Ga6N5As (space group R32), at 4.5 GPa; HSE06@PBE; calculated smallest direct gap 1.179 eV
CuSrSb (space group P63/mmc), ε_[0001] = -2%, uniaxial; PBE; calculated band gap 0.00 eV
zinc-blende gallium(III) arsenide; bond-order (force field); Vickers hardness (empirical estimate) 6.167 GPa; longitudinal speed of sound in a polycrystal 4.953 km/s; transverse speed of sound in a polycrystal 2.779 km/s; elastic Debye temperature 325.1 K [experimental value: Knoop hardness = 7.5 GPa (sphalerite, single crystal, 25 g load, varies with orientation), longitudinal speed of sound = 5.24 km/s, transverse speed of sound = 3.35 km/s (single crystal, 300 K, piezoelectrically active shear mode), Debye temperature = 344 K (cubic)]
PbCdAs2 (space group Aem2); PBEsol; density of states within about 0.4 eV of the Fermi level 0.180 states/eV per atom
ScGe2SbSe5 (space group P3m1), +3% [1-100] uniaxial strain, lateral dimensions fixed; LDA; energy relative to the unstrained cell 6.659 meV/atom; uniaxial stress, positive in tension 2.819 GPa
Ni4PdPtFe2 (space group Amm2); PBEsol; net magnetic moment 1.16 μB per atom
Al3ScN4 (space group C2/m); MACE-MPA-0 (machine-learned potential); volume 10.8 Å³ per atom
4H-ZnS (space group P63mc), +1.5% biaxial strain in the (0001) plane, other dimensions held; LDA; mean electron effective mass 0.17 electron masses [experimental value: unstrained ZnS (phase not stated): electron mass = 0.28 m_e (300 K)]
HfZr2SiO8 (space group Cmmm); PBE; hole mass (harmonic mean over directions) 2.328 m_e
NbCrF6 (space group I4/mmm), (001)-plane biaxial strain: +3%; r²SCAN; lattice constant a 5.823 Å; lattice constant c 8.446 Å; density 3.002 g/cm³; mean distance to the nearest neighbour 2.002 Å; shortest distance from Nb to its first shell of neighbours 1.911 Å; longest distance from Nb to its first shell of neighbours 2.061 Å [experimental value: unstrained NbCrF6 (I4/mmm): a = 5.54, c = 8.453 Å (powder diffraction)]
Pd4SiGe (space group P-6m2); PBE (remark: doubtful: it includes the strain energy of another functional's geometry); formation energy -0.43 eV per atom
NbWO4 (space group Cmmm), ε_[010] = -1.5%, uniaxial; SCAN; density of states within about 0.2 eV of the Fermi level 0.466 states/eV per atom
Al8Zr (space group I4/mmm); PET-OMat-S (machine-learned potential); lowest optical phonon at the zone centre (negative if imaginary) 105.9 cm⁻¹
PbAu2P2 (space group Cmcm); PBE; longest distance from P to its first shell of neighbours 2.372 Å
marcasite-type FeP2 (space group Pnnm); PBE; density 5.088 g/cm³; mean distance to the nearest neighbour 2.247 Å; lattice constant a 4.975 Å; lattice constant b 5.660 Å; lattice constant c 2.730 Å; mean distance from the P site to its 4 nearest neighbours 2.258 Å [experimental value: density = 5.12 g/cm³ (X-ray), a = 4.99 Å (oP6, on the paper's own axes)]
Cd2Cl3Br (space group P-6m2); r²SCAN; mean electron effective mass 0.28 electron masses
CuPt-ordered GaInP2 (space group R3m), at 1 GPa; PET-OMat-S (machine-learned potential); volume 23.3 Å³ per atom
GaSb (gallium(III) antimonide) (space group I-4m2), ε_[110] = -1.5%, uniaxial; PBEsol (remark: without LO-TO splitting); highest zone-center phonon frequency 154 cm⁻¹ [experimental value: unstrained GaSb (zinc blende, F-43m): highest zone-centre phonon = 225.6 cm⁻¹ (Raman scattering)]
Nb4TaZrN6 (space group P3m1), at 20 GPa; PBE; density of states within about 0.4 eV of the Fermi level 0.416 states/eV per atom
WTa4C5 (space group I4/m); PET-OMAD-S (machine-learned potential); volume 10.8 Å³ per atom
CrPS4 (chromium phosphorus tetrasulfide) (space group C2/m); rev-vdW-DF2 (remark: doubtful); hole mass (harmonic mean over directions) 1.149 m_e
Ga2MnLa (space group P4/mmm), (001)-plane biaxial strain: -2.4%; r²SCAN; net magnetic moment 0.88 μB per atom
K2ClBr (space group R-3m); SevenNet-l3i5+D3(BJ) (machine-learned potential) (remark: without LO-TO splitting); highest zone-center phonon frequency 147 cm⁻¹
hexagonal close-packed metallic rhodium; r²SCAN (remark: doubtful); mean Fermi velocity 3.916 10⁵ m/s